rev-vdW-DF2 gives a sheet of InMnPCl [R3m] (2 layers) an avg. NN distance rNN of 2.552 Å, a vertical distance between the top and bottom atoms of 13.91 Å and an average spacing between adjacent layers of 8.562 Å. DFT-PBE gives the Va_Ga⁰ defect in gallium(III) phosphide [I-4m2, tetragonal] (+1.2% biaxial (001) strain, 32-atom supercell, P-rich conditions) a formation energy of 3.55 eV. MACE-MPA-0+D3(BJ) (machine-learned potential) gives the (010) surface of Al4As3Sb [Cm] (6.2 Å film) an E_surf of 0.81 J m-2. PET-MAD-S 1.6 (machine-learned potential) predicts that a (100) slab of intermetallic TaZrCu [I4mm, tetragonal] (4.3 Å slab) has an E_surf of 2.14 J m-2. DFT-PBE gives PtCuTe2 [P4/mmm] a DOS within ~0.4 eV of EF of 0.539 states/eV per atom. DFT (r2SCAN) predicts that the Ge_In defect (site 2 of 2) in In2Ga3AlSb6 (indium gallium aluminum antimonide) [P3m1, trigonal] (1-in-6 replacement) has a lattice constant a of 4.428 Å, a unit-cell edge length c of 21.85 Å, an avg. dopant–NN distance (4 neighbors) of 2.693 Å and a relative change in volume per atom of -0.336 %. In the lab, CdTiO3 (Pna21) shows a volume of 11.03 Å³/atom (diffraction). DFT-PBE predicts that cadmium titanium oxide [R3c, rhombohedral] has a volume of 11.7 Å3/atom. DFT-PBE gives the (010) surface of příbramite (CuSbSe2) [Pnma] (6.1 Å film) an E_surf of 0.24 J m-2. DFT (LDA) predicts that the Sn_Sb defect in aluminum antimonide [P3m1, trigonal] (+2.25% (0001) epitaxial strain, dopant fraction 1/18) has a lattice constant a of 4.418 Å, a unit-cell edge length c of 7.042 Å, an avg. dopant–NN distance (4 neighbors) of 2.644 Å and a relative change in volume per atom of 0.048 %. DFT-PBE predicts that intermetallic ScTaFe2 [Fm-3m, cubic] (remark: doubtful: the average over energy may be far from the value at the Fermi level itself, and can even change the other way) has a DOS within ~0.4 eV of EF of 0.399 states/eV per atom. DFT (LDA) gives La substituting for Th in ThPdSn [F-43m] (1 in 8) (remark: doubtful: it includes the strain energy of another functional's geometry) a substitutional energy of 0.17 eV. DFT (r2SCAN) predicts that a (110) slab of intermetallic MnCo [Pm-3m, cubic] (4.0 Å slab) has a DOS within ~0.2 eV of EF of 0.985 states/eV per atom, a spin polarisation in the vicinity of the Fermi level of -49.48 % and a maximum atom-resolved spin moment of 3.585 Bohr magnetons.